Simulation summary

When Sn3Si (space group I-42d) is calculated with rMS-RPBEl, the density of states within about 0.2 eV of the Fermi level is 0.492 states/eV per atom.

When TaCo6Al5 (space group Cmmm) is calculated with DFT-PBEsol, the volume is 11.8 Å³/atom.

We ran DFT-PBEsol on ErPtSb (space group F4̄3m, cubic) and found that its lattice constant a is 6.521 Å, its density is 11.59 g/cm³ and its mean distance to the nearest neighbour is 2.824 Å.

We ran PET-OMat-S (machine-learned potential) on B5P2Bi2Sb (space group R3m) (-3.6% biaxial strain in the (11-20) plane) and found that its energy relative to the unstrained cell is 34.83 meV/atom and its mean in-plane stress, positive in tension is -9.687 GPa.

We ran DFT-r2SCAN on ZnNi₅ (space group P6/mmm, hexagonal) and found that its volume is 12.0 Å³/atom.

When PuIn₂ (space group Cmmm, orthorhombic) (+2.25% biaxial strain parallel to (100), zero out-of-plane strain) is calculated with DFT-PBEsol (remark: not the ground state), the density of states within about 0.4 eV of the Fermi level is 2.588 states/eV per atom, the largest spin moment on one atom is 5.247 μB, the energy relative to the unstrained cell is 9.518 meV/atom and the mean in-plane stress, positive in tension is 2.654 GPa.

When K₂NaGeOF₅ (space group I4mm, tetragonal) (under biaxial strain of +0.75% in the (110) plane) is calculated with DFT-r2SCAN, the mean electron mass is 0.58 m_e.

When C14H6Br2O2 (space group P-1) (at 8 GPa) is calculated with rVV10 (remark: doubtful), the hole mass (harmonic mean over directions) is 3.374 m_e.

When SiC (space group P3m1, trigonal) (+2% [11̄00] uniaxial strain) is calculated with Vashishta (force field), the volume is 10.4 Å³/atom. Experimentally, unstrained SiC (51-layer polytype, R3m) has a volume of 10.34 Å³/atom (diffraction).

We ran HSE12s on C16H4Cl4N4 (space group P-1) and found that its calculated smallest direct gap is 2.314 eV.

We ran DFT-PBEsol on ZnSiP₂ (space group Pna2₁, orthorhombic) and found that its onset of strong absorption (10 per μm) is 2.575 eV, its reflectance at 589 nm is 36.27 %, its refractive index at 589 nm is 4.027, its extinction coefficient at 589 nm is 0.062, its refractive index at 193 nm is 1.430 and its extinction coefficient at 193 nm is 2.762. Experimentally, ZnSiP2 (I-42d) has a refractive index of 3.31 (at 600 nm, in the basal plane, 300 K).

When Ni₃AlZn₂Ga (space group C2/m, monoclinic) (-2.4% biaxial strain parallel to (010), zero out-of-plane strain) is calculated with DFT-PBEsol, the density of states within about 0.2 eV of the Fermi level is 0.478 states/eV per atom, the energy relative to the unstrained cell is 17.91 meV/atom and the mean in-plane stress, positive in tension is -9.510 GPa.

We ran MACE-MPA-0 (machine-learned potential) on Ni₂GeSi (space group P2₁, monoclinic) and found that its bulk modulus is 157 GPa.

When Y₆Ru₄ZnCd (space group P4/mmm, tetragonal) (-1.5% [001] uniaxial strain) is calculated with DFT-PBEsol, the density of states within about 0.4 eV of the Fermi level is 0.624 states/eV per atom and the uniaxial stress, positive in tension is -1.133 GPa.

When MoNi₃ (space group Pmmm, orthorhombic) is calculated with DFT-HSE06 (remark: without LO-TO splitting), the top optical phonon is 284 cm-1.

When C₂H₃InClN (space group P2₁/m, monoclinic) (at 0.5 GPa) is calculated with TPSS, the mean electron mass is 0.11 m_e.